Computed values

PBEsol gives K1 Rb3 S2 (P-4m2, No. 115) a min. optical phonon freq. at Γ (imag. as negative) of 52.45 cm⁻¹, an average high-frequency dielectric constant of 3.247, a lattice thermal conductivity (κ$_{xx}$ + κ$_{yy}$ + κ$_{zz}$)/3 at room temperature of 1.593 W m⁻¹ K⁻¹, a lattice thermal conductivity perpendicular to the c axis at room temperature of 1.643 W m⁻¹ K⁻¹, a κ$_L$ along the c axis at room temperature of 1.494 W m⁻¹ K⁻¹ and an average lattice thermal conductivity of the isotopically pure crystal at room temperature of 1.596 W m⁻¹ K⁻¹.
HSE06 gives As1 Ga2 In2 N3 (Pmm2, No. 25) (+2.4% biaxial strain in the (010) plane) a calculated VBM–CBM gap of 0.00 eV.
HSE06 gives Cd1 Ir1 Sr2 (Cm, No. 8) (+0.75% biaxial strain in the (001) plane) a calculated VBM–CBM gap of 0.00 eV.
HSE12 predicts that Rb2TeBr3Cl3 (Cm) has an atomic volume of 34.8 Å^3/atom.
LDA predicts that Cd5SSe4 (R3m) has an elastic constant C$_{13}$ of 41.33 GPa, an elastic constant C$_{33}$ of 90.32 GPa, an elastic constant C$_{44}$ of 14.44 GPa, a polycrystalline Poisson's ratio ν (Hill average) of 0.367, a longitudinal wave speed c$_L$ in a polycrystal of 3.773 km/s and a transverse sound velocity v$_t$ of the polycrystalline aggregate of 1.730 km/s.
PBEsol predicts that Al1 Ba1 Ga3 (I4mm, No. 107) has a bulk modulus of 55 GPa.
PBEsol predicts that Ti2VAu (P4/mmm) has a room-temperature resistivity of 26.2 μΩ·cm.
PBEsol gives In5Ga2P3Sb4 (R3m) an elastic constant C$_{44}$ of 22.08 GPa, a polycrystalline Poisson's ratio ν (Hill average) of 0.304, an empirically predicted hardness H$_V$ of 3.444 GPa, a longitudinal wave speed c$_L$ in a polycrystal of 3.911 km/s, a transverse sound velocity v$_t$ of the polycrystalline aggregate of 2.075 km/s and a Debye temperature (elastic) of 224.8 K.
HSEsol predicts that Mo1 Pt5 (Cmmm, No. 65) has an atomic volume of 14.8 Å^3/atom.
PBEsol predicts that B1 ZnO has a bulk modulus of 190 GPa. As measured, it has a bulk modulus of 194 GPa (powder, 300 K, high-pressure X-ray diffraction).
PET-OMat-S (machine-learned potential) predicts that Ag1 Lu1 Pd2 (P4/mmm, No. 123) has an enthalpy of formation of -0.77 eV/atom.
PBEsol gives Cu1 Nb1 Ru1 (I4mm, No. 107) an enthalpy of formation of -0.08 eV/atom.
PET-OMAD-S (machine-learned potential) gives GaAlB2N4 (R3m) (at 3 GPa) a lattice thermal conductivity (κ$_{xx}$ + κ$_{yy}$ + κ$_{zz}$)/3 at room temperature of 43.91 W m⁻¹ K⁻¹, a lattice thermal conductivity perpendicular to the c axis at room temperature of 54.72 W m⁻¹ K⁻¹ and an average lattice thermal conductivity of the isotopically pure crystal at room temperature of 46.04 W m⁻¹ K⁻¹.
WC predicts that ZnSc2ZrN4 (I-4) has an electron band mass of 5.44 m₀.
PBEsol gives Ge3 Si2 Sn3 (R3m, No. 160) an enthalpy of formation of 0.14 eV/atom.
PBEsol predicts that Li1 Sc2 (P2$_1$/m, No. 11) has a density of electronic states g(E) within roughly 0.4 eV on either side of the Fermi level of 1.343 states/eV per atom and a maximum phonon frequency at Γ (simulation cell) of 333.4 cm⁻¹.